DFT results

Sr2TiGeO6 [Fm-3m, cubic]
functional: r2SCAN meta-GGA
cell volume per atom: 11.4 Å³ per atom

tetragonal BaWO4
functional: CHGNet 0.3.0 (machine-learned potential)
cell volume per atom: 17.6 Å³ per atom

AlPS2Te2 [P1]
functional: DFT (PBEsol)
cell volume per atom: 27.1 Å³ per atom

full-Heusler HfCo2Ga, -3% uniaxial deformation along [111]
functional: HSE12
remark: doubtful
cell volume per atom: 14.6 Å³ per atom

CoB [Pnma]
functional: r2SCAN+rVV10
cell volume per atom: 7.5 Å³ per atom
expt.: volume = 7.86 Å³/atom (diffraction)

Pb4CdSTe4 [R-3m, rhombohedral]
functional: SG4
cell volume per atom: 30.1 Å³ per atom

BeCd2ZnS4 [R3m, rhombohedral], +2.4% uniaxial deformation along [11-20]
functional: r2SCAN meta-GGA
cell volume per atom: 21.2 Å³ per atom

Ba4PtP [P2/m, monoclinic]
functional: HSE06 hybrid DFT
cell volume per atom: 48.8 Å³ per atom

SrCd3O4 [Pm-3m]
functional: MACE-MPA-0 (machine-learned potential)
cell volume per atom: 14.6 Å³ per atom

Ca2Cu4SeS3 [Cm]
functional: r2SCAN+rVV10
cell volume per atom: 17.5 Å³ per atom

MgS [R3m, rhombohedral]
functional: PET-OMat-S (machine-learned potential)
cell volume per atom: 23.1 Å³ per atom
expt.: MgS (Fm-3m): volume = 17.61 Å³/atom (diffraction)

YScIn2N4 [R3m, rhombohedral], -1% uniaxial deformation along [0001]
functional: r2SCAN meta-GGA
cell volume per atom: 12.8 Å³ per atom

Au3SbSe4 [I-42m]
functional: HISS
cell volume per atom: 26.6 Å³ per atom

K2PbGeBr6 [R3, rhombohedral], under 3 GPa pressure
functional: r2SCAN meta-GGA
cell volume per atom: 31.3 Å³ per atom

BeZn3S4 [P-43m, cubic]
functional: DFT (PBEsol)
cell volume per atom: 17.8 Å³ per atom

Si7C [I-42m, tetragonal], under 2.5 GPa pressure
functional: MEAM (force field)
cell volume per atom: 17.2 Å³ per atom

YSc2InN4 [Pmmm, orthorhombic]
functional: r2SCAN meta-GGA
cell volume per atom: 12.6 Å³ per atom

ZrIr2Zn [P4/mmm]
functional: MACE-MPA-0 (machine-learned potential)
cell volume per atom: 15.7 Å³ per atom

In2S3 [C2/m, monoclinic]
functional: r2SCAN meta-GGA
cell volume per atom: 23.2 Å³ per atom
expt.: In2S3 (R-3c): volume = 21.83 Å³/atom (diffraction)

BaSr3Ni4Si4 [I4mm, tetragonal], +1.5% isotropic strain within the (100) plane
functional: r2SCAN meta-GGA
cell volume per atom: 25.0 Å³ per atom

rock-salt ScS [Fm-3m, cubic]
functional: r2SCAN-L
cell volume per atom: 17.6 Å³ per atom
expt.: volume = 17.23 Å³/atom (diffraction)

ScCuSe2 [R-3m, rhombohedral]
functional: DFT (PBEsol)
cell volume per atom: 24.3 Å³ per atom

BaCrF6 [R-3m, rhombohedral], under 12 GPa pressure
functional: WC
cell volume per atom: 12.0 Å³ per atom
expt.: BaCrF6 (R-3m) at ambient pressure: volume = 13.83 Å³/atom (diffraction)

RhClBr2 [C2/m, monoclinic]
functional: r2SCAN+D3(BJ)-ATM
cell volume per atom: 25.1 Å³ per atom